orthorhombic V₅Ag intermetallic (space group No. 65) by GGA-PBEsol => volume 13.6 Å³ per atom
wurtzite GaN (space group No. 186), (112̄0)-plane biaxial strain: +1% by LDA => computed band gap 1.80 eV; vs lab value: unstrained GaN (wurtzite, P63mc): band gap 3.5 eV (300 K)
tetragonal Ba₂InO₃F (space group No. 129), (001)-plane biaxial strain: -2% by HSE06 => computed band gap 3.67 eV; vs lab value: unstrained Ba2InO3F (P4/nmm): band gap 4.28 eV (powder, diffuse reflectance)
rhombohedral ordered Cd₀.₅Hg₀.₅S (space group No. 160) by r²SCAN => volume 25.7 Å³ per atom